| compound | space group | theory | average volume per atom [Å³ per atom] | experimental value |
|---|---|---|---|---|
| Ba2N | R-3m, rhombohedral | r2SCAN+rVV10 | 34.7 | volume 35.03 Å³/atom (293 K, diffraction) |
| TaNb2O6 | P42/mnm, tetragonal | r²SCAN | 11.9 | - |
| scheelite-type NaTcO4 | - | r²SCAN | 13.7 | - |
| α-TiNI | Pmmn, orthorhombic | r2SCAN+rVV10 | 20.8 | volume 20.68 Å³/atom (diffraction) |
| Ag5(BF4)F4 | I-4, tetragonal | r²SCAN | 14.7 | - |
| SrMnIrO6 | P312, trigonal | r2SCAN+U | 13.3 | - |
| Lu11Y5O24 | C2, monoclinic | r²SCAN | 14.2 | - |
| ZnIn2Te3Se | P1, triclinic | r2SCAN+rVV10 | 31.8 | - |
| Li2CoW2O8 | P-1 | r2SCAN+U | 10.4 | volume 10.49 Å³/atom (diffraction) |
| AgPdO2 | P2/m, monoclinic | r²SCAN | 13.2 | - |
| AgAlP2Se6 | C2, monoclinic | r2SCAN+rVV10 | 23.6 | - |
| YbPdIn | P-62m, hexagonal | r²SCAN | 21.8 | - |
| ZnC2S2O6F6 | R-3 | r2SCAN+rVV10 | 12.3 | - |
| InTe2Se | P21/m, monoclinic | r2SCAN+rVV10 | 29.7 | - |
| Sr4MnRuO8 | Cmmm, orthorhombic | r2SCAN+U | 13.7 | - |
| Mg6CdZnO8 | P4/mmm, tetragonal | r²SCAN | 10.0 | - |
| Rb2LiVCl6 | C2/m | r2SCAN+U | 25.1 | - |
| BaS2O7 | P-1 | r²SCAN | 19.0 | - |
| YZr4O9 | P1 | r²SCAN | 12.3 | - |
| Co2(OH)3Br | C2/m, monoclinic | r2SCAN+U | 11.5 | - |
| BaCeO3 | Imma | r²SCAN | 17.2 | BaCeO3 (Pnma): volume 17.01 Å³/atom (diffraction) |
| Ca6Ni5O15 | P21, monoclinic | r2SCAN+U | 11.4 | - |
| InSeS | P21/c, monoclinic | r2SCAN+rVV10 | 25.8 | - |
| hexagonal Ho(OH)3 | - | r²SCAN | 8.4 | volume 8.63 Å³/atom (diffraction) |
| WO3 | Pnma, orthorhombic | r²SCAN | 13.0 | WO3 (P21/c): volume 13.24 Å³/atom (diffraction) |
| BiCu3S4 | Pmn21, orthorhombic | r²SCAN | 20.2 | - |
| Mg2In2Se5 | P-3m1 | r2SCAN+rVV10 | 25.6 | - |
| HgGa4As4S | R3m, rhombohedral | r²SCAN | 23.3 | - |
| Mg2RuH6 | Fm-3m, cubic | r²SCAN | 8.0 | - |
| CaBO2(OH) | P21/c | r²SCAN | 10.6 | volume 10.61 Å³/atom (diffraction) |
| NaLaCdF6 | P3, trigonal | r²SCAN | 13.1 | - |
| Li2MnBr4 | Cmmm, orthorhombic | r2SCAN+U | 23.9 | - |